Task: estimate the PET-OMAD-S (machine-learned potential) result for Ta2VMoP4 (space group Pm) (uniaxial [010] strain of +1%).
Answer: strain energy Es 0.876 meV atom⁻¹ and uniaxial tensile stress (negative in compression) 1.852 GPa

Q: What does GGA-PBEsol give for InScO3 (space group P3m1)?
A: The calculated bandgap energy is 2.14 eV.

Task: estimate the HSE06@PBE result for monoclinic RbTaO3 (uniaxial [010] strain of +3.6%).
Answer: calculated bandgap energy 5.26 eV

Task: estimate the r²SCAN result for Nb2CSi (space group Pmmn) (at 4 GPa).
Answer: longest center-to-vertex distance in the C coordination polyhedron 2.388 angstrom and relative change in volume ΔV/V0 -2.037 %

Q: What does r²SCAN give for Hf2VCN2 (space group Imm2) (under biaxial strain of -3% in the (010) plane) (remark: not the ground state; doubtful)?
A: The longest center-to-vertex distance in the Hf coordination polyhedron is 2.263 angstrom and the strain perpendicular to the (010) plane is 1.508 %.

Task: estimate the r²SCAN result for a 2D form of BiScSTe2 (remark: doubtful).
Answer: E_vac − E_VBM 6.23 eV

Q: What does DFT-LDA give for NbMo2S3Se3 (space group P3m1) (+2.25% biaxial strain in the (0001) plane)?
A: The electronic density of states near the Fermi level (within about 0.2 eV) is 0.310 states/eV per atom.

Task: estimate the SevenNet-0 (machine-learned potential) result for Ga8P3As2Sb3 (space group Pm) (+2.4% equibiaxial strain in (100), other strain components zero).
Answer: strain energy Es 10.03 meV atom⁻¹ and avg. in-plane stress (+ = tension) 2.567 GPa

Task: estimate the PET-OMAD-S (machine-learned potential) result for Nb3VCN3 (space group Pmm2) (uniaxial [010] strain of -1%).
Answer: average volume per atom 10.2 Å3/atom

Task: estimate the GGA-PBE result for Sr2NbPbO6 (space group P4/mmm).
Answer: electronic density of states near the Fermi level (within about 0.2 eV) 0.086 states/eV per atom

Task: estimate the GGA-PBEsol result for CoPt3Ni4Si8 (space group Pm).
Answer: density 8.827 g cm⁻³, average nearest-neighbor distance 2.306 angstrom, a-axis lattice constant 7.764 angstrom, unit-cell parameter b 3.446 angstrom, c-axis lattice parameter 7.791 angstrom and angle between the a and c axes of the conventional cell 95.02 degrees

Q: What does GFN1-xTB (tight binding) give for Ge3Si (space group R3m)?
A: The average volume per atom is 23.7 Å3/atom.

Q: What does WC give for GaBPSb (space group Pmm2)?
A: The calculated bandgap energy is 0.00 eV.

Task: estimate the PET-OMAD-S (machine-learned potential) result for a 2D form of GeSe (in the GeS lattice).
Answer: lowest zone-center optical phonon frequency (negative if imaginary) 76.54 cm-1

Q: What does GGA-PBEsol give for B2 NiMn (space group Pm-3m)?
A: The electronic density of states near the Fermi level (within about 0.2 eV) is 0.775 states/eV per atom, the average band velocity magnitude at EF is 3.334 10⁵ m/s, the spin polarization near the Fermi level is -64.74 %, the maximum site-projected spin moment is 3.429 Bohr magnetons, the isotropically averaged Drude plasma energy is 5.589 eV and the orientationally averaged ρλ figure of merit is 7.666 10⁻¹⁶ Ω m².

In the lab, RhO2 (P42/mnm) shows a formation enthalpy of -244.9 kJ/mol (powder, 298.15 K, solid-state EMF cell).
Task: estimate the r²SCAN result for RhO2 (space group P4_2/mnm) (remark: doubtful: it includes the strain energy of another functional's geometry).
Answer: formation energy -1.00 eV atom⁻¹

Measurements on HfCo (Pm-3m) find a volume of 15.84 Å³/atom (diffraction).
Task: estimate the r²SCAN result for B2 HfCo (space group Pm-3m) (remark: not the ground state).
Answer: average volume per atom 15.8 Å3/atom

Q: What does GGA-PBEsol give for CaTiCl5 (space group C2/c) (uniaxial [001] strain of -0.75%)?
A: The maximum site-projected spin moment is 0.761 Bohr magnetons, the strain energy Es is 0.408 meV atom⁻¹ and the uniaxial tensile stress (negative in compression) is -0.466 GPa.

Q: What does rev-vdW-DF2 give for FeCoSi4 (space group R-3m) (under 5 GPa pressure)?
A: The average volume per atom is 12.6 Å3/atom.

Q: What does DFT-LDA give for a 2D form of Bi2Se3?
A: The E_vac − E_CBM is 5.29 eV.

Task: estimate the PBEsol+D3(BJ) result for Ge2SiC (space group P-4m2) (-2% biaxial strain in the (100) plane).
Answer: electronic density of states near the Fermi level (within about 0.2 eV) 0.065 states/eV per atom

Task: estimate the GGA-PBEsol result for SnCd4SeTe4 (space group R3m).
Answer: electronic density of states near the Fermi level (within about 0.2 eV) 0.174 states/eV per atom

Q: What does optB88-vdW give for Ti3N2O3 (space group Cmcm)?
A: The average volume per atom is 11.6 Å3/atom.

Task: estimate the PBE+D3(BJ) result for TaTiS3Te (space group P3m1) (in the TaMoS3Te lattice).
Answer: electronic density of states near the Fermi level (within about 0.2 eV) 0.709 states/eV per atom

Q: What does MACE-MPA-0 (machine-learned potential) give for Zr2Ti2Si3Ge (space group Pm)?
A: The bulk modulus B is 144 GPa.

Q: What does DFT-LDA give for CdSc2PbO6 (space group P-6m2)?
A: The electronic density of states near the Fermi level (within about 0.2 eV) is 0.107 states/eV per atom.

Q: What does GGA-PBEsol give for delta-WN?
A: The elastic modulus C33 is 747.9 GPa and the elastic modulus C44 is 128.7 GPa.

Task: estimate the GGA-PBEsol result for Pb3Sn2Se2Te3 (space group I4mm) (-1.5% uniaxial strain along [110]).
Answer: calculated bandgap energy 0.27 eV

Task: estimate the PW91 result for MgSnN2 (space group I-42d).
Answer: orientationally averaged effective hole mass (harmonic average) 0.356 m0

Q: What does GGA-PBEsol give for Cd2ZnS2Se (space group P3m1) (remark: doubtful: it includes the strain energy of another functional's geometry)?
A: The formation energy is -0.60 eV atom⁻¹.

Q: What does PET-OMAD-S (machine-learned potential) give for NiCu2Zn (space group P4/mmm) (-1.5% uniaxial strain along [001])?
A: The strain energy Es is 0.898 meV atom⁻¹ and the uniaxial tensile stress (negative in compression) is -1.651 GPa.

Q: What does GGA-PBEsol give for In2AlN2As (space group Imm2)?
A: The average volume per atom is 17.1 Å3/atom.